Crystal & Symmetry & Theory & Remark & Energy of formation [eV/atom] & measured \\
\hline
Ti4C3Pb & R-3m & optPBE-vdW & doubtful: it includes the strain energy of another functional's geometry & -0.8 & - \\
Ag$_{3}$VS$_{3}$Te & R3m & PET-MAD-S 1.6 (machine-learned potential) & - & -0.4 & - \\
Ba$_{3}$MgTa$_{2}$S$_{9}$ & P$\bar{3}$m1 & WC & doubtful: it includes the strain energy of another functional's geometry & -1.6 & - \\
Zr2W3TiC6 & P4mm & PET-OMat-S (machine-learned potential) & - & -0.3 & - \\
Ta$_{3}$SnC$_{4}$ & Pm & WC & doubtful: it includes the strain energy of another functional's geometry & 0.5 & - \\
Ag3BiSe4 & P-43m & LDA & - & 0.0 & - \\
VCuAl & P4/nmm & GGA-PBEsol & - & -0.2 & - \\
Li$_{2}$PbGeSe$_{4}$ & I$\bar{4}$2m & AM05 & - & -0.7 & - \\
AuAgC$_{4}$P$_{4}$ & P2/c & optPBE-vdW & doubtful: it includes the strain energy of another functional's geometry & 1.2 & - \\
C15 ZrCo2 & Fd-3m & r²SCAN & - & -0.2 & formation enthalpy = -107 kJ/mol (298 K, direct synthesis calorimetry) \\
BiAlBr$_{6}$ & R$\bar{3}$ & r2SCAN+D3(BJ) & doubtful: it includes the strain energy of another functional's geometry & -1.2 & - \\
PuGa & I4/mmm & TM & doubtful: it includes the strain energy of another functional's geometry & -0.6 & - \\
Sr$_{2}$AgO$_{2}$Br & R$\bar{3}$m & GGA-PBEsol & - & -2.1 & - \\
CaZnBiSb & I4/mmm & r2SCAN+SOC & doubtful: it includes the strain energy of another functional's geometry & -0.5 & - \\
BaSrTl$_{4}$O$_{4}$ & P2/m & LDA & doubtful: it includes the strain energy of another functional's geometry & -1.6 & - \\
Ta$_{7}$Pt$_{6}$ & R$\bar{3}$m & HSE & - & -0.6 & - \\